DFT results

tetragonal FNiPSn (P4/mmm), external pressure of 4 GPa
functional: HSE06 hybrid DFT
calculated electronic band gap: 0.00 eV

Hf4SSe7 (Cm), -1.2% biaxial strain in the (100) plane
functional: GGA-PBE
remark: doubtful: the gap is so narrow that the bands may be crossed or inverted
calculated electronic band gap: 0.10 eV

cubic calcium hexaboride (Pm-3m)
functional: MS2
calculated electronic band gap: 0.00 eV
expt.: band gap = 1.0 eV (at X point, approximate, ARPES)

rhombohedral ordered AlP0.5As0.5 (R3m), under biaxial strain of -1% in the (0001) plane
functional: r²SCAN+D3(BJ)
calculated electronic band gap: 1.62 eV

SnSe (Cmcm), -0.5% uniaxial strain along [100]
functional: HSE06@PBE
calculated electronic band gap: 0.73 eV
expt.: unstrained SnSe (phase not stated): band gap = 0.9 eV (indirect, bulk)

tetragonal SrMnCoAs2 (strontium manganese cobalt arsenide) (I-4m2)
functional: DFT-LDA
calculated electronic band gap: 0.00 eV

monoclinic PbCdBr4 (lead cadmium bromide) (P2/m)
functional: PBE0
calculated electronic band gap: 4.20 eV

monoclinic ordered AlP0.375As0.625 (P2)
functional: HSE06 hybrid DFT
calculated electronic band gap: 2.08 eV

monoclinic AlAs2Ga2Sb (Cm), -2.25% [001] uniaxial strain
functional: HSE06 hybrid DFT
calculated electronic band gap: 1.26 eV

Hg2STe (P4/mmm)
functional: GGA-PBEsol
calculated electronic band gap: 0.00 eV

AlF7Na2Ni weberite, [100], [001] shear strain component = +3.6%
functional: GGA-PBEsol
calculated electronic band gap: 1.43 eV

hexagonal Li-Mg compound LiMg (P-6m2)
functional: PBE+D3(BJ)
calculated electronic band gap: 0.00 eV

monoclinic Mo4S3Se4Te (Pm), +1% strain along the [010] axis, no transverse cell relaxation
functional: DFT-LDA
calculated electronic band gap: 0.48 eV

tetragonal CLYC (I4/mmm)
functional: GGA-PBEsol
calculated electronic band gap: 4.84 eV
expt.: Cs2LiYCl6 (Fm-3m): band gap = 7.5 eV (estimate from optical spectroscopy)

monoclinic Mo4S6SeTe (Pm), [010], [001] shear strain component = +1.5%
functional: HSE06@PBE
calculated electronic band gap: 1.00 eV

rhombohedral BiIn2P (R3m), -1.6% [11-20] uniaxial strain
functional: GGA-PBEsol
calculated electronic band gap: 0.00 eV

Zn2SeTe (P2)
functional: HSE06@PBE
calculated electronic band gap: 1.29 eV
expt.: ZnSe0.5Te0.5 (alloy, F-43m): band gap = 2.12 eV

Cu2CdSnO4 (P-3m1)
functional: LDA (VWN)
calculated electronic band gap: 0.00 eV

Rb2SeBr6 (Fm-3m)
functional: GGA-PBE
calculated electronic band gap: 1.64 eV

monoclinic ordered In0.4Sc0.6N (C2/m), constrained to the Y2Sc3N5 lattice
functional: revPBE
calculated electronic band gap: 1.62 eV

trigonal ordered MoSe1.5Te0.5 (P3m1), -0.5% [11-20] uniaxial strain
functional: HSE06@PBE
calculated electronic band gap: 1.01 eV
expt.: MoSe1.5Te0.5 (alloy, P63/mmc): optical gap = 1.42 eV (1 layer, photoluminescence peak)

trigonal Ta-W-Al compound TaWAl10 (P312), +2.4% [11-20] uniaxial strain
functional: r2SCAN meta-GGA
calculated electronic band gap: 0.00 eV

hexagonal Pt-Au compound PtAu (P-6m2), under biaxial strain of +0.75% in the (0001) plane
functional: GGA-PBEsol
calculated electronic band gap: 0.00 eV
expt.: unstrained Au0.5Pt0.5 (alloy): band gap = 0 eV (metallic, no gap)

monoclinic O4SeV (P2_1/c), FM ordering
functional: GGA-PBE
calculated electronic band gap: 0.77 eV

rhombohedral KLiTa2Se6 (potassium lithium tantalum selenide) (R3)
functional: PBE0@PBE
calculated electronic band gap: 1.33 eV

tetragonal zirconium silicate (P-4m2)
functional: HSE06@PBE
calculated electronic band gap: 3.94 eV
expt.: ZrSiO4 (amorphous): band gap = 6.0 eV

HfO2 (P42/nmc), +1.5% uniaxial strain along [100]
functional: GW (G0W0 from LDA)
calculated electronic band gap: 6.36 eV
expt.: unstrained HfO2 (phase not stated): band gap = 5.8 eV (approximate value)

6H-SiC (P63mc), started as P63mc
functional: PBE+D3
calculated electronic band gap: 2.03 eV
expt.: band gap = 3.0 eV (6H, UV-Vis-NIR transmission)

orthorhombic TiNbSi4 (titanium niobium silicide) (F222)
functional: LDA (VWN)
calculated electronic band gap: 0.00 eV

V3NbC4 (Cmmm)
functional: r²SCAN+rVV10
calculated electronic band gap: 0.00 eV

w-boron nitride (P6_3mc), under biaxial strain of +2.4% in the (0001) plane
functional: revPBE+D3
calculated electronic band gap: 5.57 eV
expt.: unstrained BN (phase not stated): band gap = 6.4 eV (300 K, indirect)

trigonal Bi2GeSb2Te7 (P-3m1)
functional: DFT-LDA
calculated electronic band gap: 0.20 eV